| Compound | Space group | Case | Theory | Remark | Highest Γ-point phonon frequency [cm-1] | measured |
|---|---|---|---|---|---|---|
| Ca3Ag3P2Bi | P-6 | - | PBEsol | without LO-TO splitting | 246 | - |
| L12 ScAl3 | Pm-3m | - | r²SCAN | without LO-TO splitting | 346 | - |
| SnCN2 | R-3m | - | PBEsol | without LO-TO splitting | 1897 | - |
| 2H-CuScO2 | - | - | PET-OMAD-S (machine-learned potential) | without LO-TO splitting | 739 | - |
| wurtzite MgO | P63mc | - | MACE-MPA-0 (machine-learned potential) | without LO-TO splitting | 513 | MgO (rocksalt, Fm-3m): highest zone-centre phonon 401 cm⁻¹ (powder, IR absorption) |
| InI | - | sheet | LDA | without LO-TO splitting | 110 | - |
| TiSiC2 | R3m | - | rev-vdW-DF2 | without LO-TO splitting | 742 | - |
| Mg3As2 | Pn-3m | - | r²SCAN | without LO-TO splitting | 367 | - |
| KLaHfPbO6 | F-43m | - | MACE-MPA-0 (machine-learned potential) | without LO-TO splitting | 774 | - |
| HfAl2 | Fd-3m | - | PET-OMat-S (machine-learned potential) | without LO-TO splitting | 493 | - |
| BaReH9 | P63/mmc | - | PBE | without LO-TO splitting | 2077 | highest zone-centre phonon 1991 cm⁻¹ (powder, Raman spectroscopy) |
| ZrPtS4 | P2/m | uniaxially strained by +1% along [001] | PBE+D3(BJ) | without LO-TO splitting | 338 | - |
| W2MoSi6 | C2/m | +0.5% biaxial strain in the (010) plane | MACE-MPA-0 (machine-learned potential) | without LO-TO splitting | 393 | - |
| ordered Ge0.25Si0.75O2 | Cmmm | (010) biaxial strain, ε = +3% | PBE | without LO-TO splitting | 843 | - |
| ordered CaTi0.5Zr0.5O3 | P4/mcc | - | PBEsol | without LO-TO splitting | 882 | - |
| 3R-MoSe2 | R3m | +0.75% biaxial strain in the (0001) plane | GFN1-xTB (tight binding) | doubtful: it relaxed to a cell whose proportions differ from the given one's by over 8%; without LO-TO splitting | 287 | MoSe2 (2H, P63/mmc): highest zone-centre phonon 353 cm⁻¹ (few layers, film, 2 layers, 300 K, confocal Raman) |